Task: estimate the DFT-r2SCAN result for MoSrO₃ (I4/mcm, no. 140).
Answer: volume 12.6 Å³ per atom

Task: estimate the MS-B86bl result for L12 Ir₃Ti (Pm-3m, no. 221).
Answer: volume 14.1 Å³ per atom
Measurements on it find a volume of 14.21 Å³/atom (diffraction).

Q: What does DFT (LDA) give for Co₂B (I4/mcm, no. 140) (-1.2% biaxial strain parallel to (001))?
A: The volume is 8.0 Å³ per atom.
In experiments on unstrained Co2B (I4/mcm), the volume is 8.85 Å³/atom (diffraction).

Task: estimate the BEEF-vdW result for Hg₃Pt₂Y₃ (P-62m, no. 189).
Answer: volume 23.8 Å³ per atom

Task: estimate the TM result for Sn₃AgAu₃ (Cm, no. 8) (-0.5% biaxial strain parallel to (100)).
Answer: volume 21.3 Å³ per atom

Task: estimate the DFT-r2SCAN result for Co3Pt2Ni (P3m1).
Answer: volume 12.6 Å³ per atom

Q: What does DFT-r2SCAN give for GaIn₆N₇ (R3, no. 146)?
A: The volume is 15.0 Å³ per atom.

Task: estimate the PET-OMAD-S (machine-learned potential) result for InRu₄Zr₅ (P4/mmm, no. 123) (+2.4% [100] uniaxial strain).
Answer: volume 18.1 Å³ per atom

Q: What does OFR2 give for AgY₂Mg (Fm-3m, no. 225)?
A: The volume is 24.9 Å³ per atom.

Q: What does DFT-PBEsol give for Ni₂HfSi₂ (I4/mmm, no. 139) (+1% [110] uniaxial strain)?
A: The volume is 13.3 Å³ per atom.

Task: estimate the DFT-PBEsol result for Cu₆AgNi (Pmm2, no. 25) (+1% biaxial strain parallel to (010)).
Answer: volume 12.1 Å³ per atom

Task: estimate the DFT-PBEsol result for NiMoV₂ (P4/mmm, no. 123) (P = 1.5 GPa).
Answer: volume 12.8 Å³ per atom

Q: What does DFT-HSE06 give for Al₂CaTe₄ (I422, no. 97) (+1% biaxial strain parallel to (110))?
A: The volume is 32.1 Å³ per atom.

Q: What does optB88-vdW give for CO2 (P42/mnm)?
A: The volume is 13.6 Å³ per atom.
Experimentally, CO2 (Pa-3) has a volume of 14.82 Å³/atom (150 K, diffraction).

Task: estimate the DFT-PBEsol result for ScAg₂NaCl₆ (R3, no. 146).
Answer: volume 23.1 Å³ per atom

Task: estimate the HSE06+D3 result for TiZrHfSe₆ (P312, no. 149) (+1.5% biaxial strain parallel to (0001)).
Answer: volume 25.2 Å³ per atom

Task: estimate the SevenNet-l3i5 (machine-learned potential) result for Al6NP4As (P3m1).
Answer: volume 19.4 Å³ per atom

Task: estimate the OFR2 result for Pd₆TaMg (P4/mmm, no. 123).
Answer: volume 14.9 Å³ per atom

Q: What does DFT-PBEsol give for RuCaO₄ (I4₁/amd, no. 141) (-2% biaxial strain parallel to (001))?
A: The volume is 14.2 Å³ per atom.

Task: estimate the MACE-MPA-0 (machine-learned potential) result for Fe2CrMn (Fm-3m).
Answer: volume 11.3 Å³ per atom

Task: estimate the DFT-PBEsol result for CsRbAu6Se4 (Cm).
Answer: volume 24.6 Å³ per atom

Q: What does DFT-PBEsol give for VFe4AlSi2 (R3m)?
A: The volume is 10.7 Å³ per atom.

Q: What does HSE06+D3 give for SnHfS₄ (C2/m, no. 12)?
A: The volume is 23.3 Å³ per atom.

Q: What does DFT-r2SCAN give for Hg₆Mg₂Sr (Immm, no. 71) (+3.6% biaxial strain parallel to (001))?
A: The volume is 26.0 Å³ per atom.